First-principles data

## GaFeRh₂ (space group Fm-3m, no. 225)
r2SCAN results
average volume per atom: 13.4 A^3/atom

## PbLa₂Se (space group I4₁/amd, no. 141)
r2SCAN+rVV10 results
average volume per atom: 32.3 A^3/atom

## ZrNb2Tc3 (space group P4/mmm)
r2SCAN results
average volume per atom: 16.5 A^3/atom

## NaRb₂BO₃ (space group C2, no. 5)
r2SCAN results
average volume per atom: 17.0 A^3/atom

## FePbO₄ (space group P2/c, no. 13)
r2SCAN+U results
average volume per atom: 11.5 A^3/atom

## Zn₅Pd (space group Cmmm, no. 65)
r2SCAN results
average volume per atom: 13.9 A^3/atom

## IrRh₃Y₂Si₄ (space group P-4m2, no. 115)
r2SCAN results
average volume per atom: 16.4 A^3/atom

## Ag₇SeS₂F₂ (space group Imm2, no. 44)
r2SCAN results
average volume per atom: 20.1 A^3/atom

## CaMg14Hf (space group P-6m2)
r2SCAN results
average volume per atom: 23.4 A^3/atom

## NaLiPdO2 (space group Imm2)
r2SCAN results
average volume per atom: 12.2 A^3/atom

## Co₈NbY₃ (space group R3m, no. 160)
r2SCAN results
average volume per atom: 14.7 A^3/atom

## Ag₇Te₃S (space group Cm, no. 8)
r2SCAN results
average volume per atom: 24.2 A^3/atom

## GaIn₄Ag₃La₂ (space group P-4m2, no. 115)
r2SCAN results
average volume per atom: 24.3 A^3/atom

## In₃CuSr₄ (space group Pmm2, no. 25)
r2SCAN results
average volume per atom: 34.4 A^3/atom

## ZrInAl (space group I41/amd)
r2SCAN results
average volume per atom: 19.9 A^3/atom

## TiHoGe (space group P4/nmm, no. 129)
r2SCAN results
average volume per atom: 20.7 A^3/atom
lab value: volume 20.30 Å³/atom (diffraction)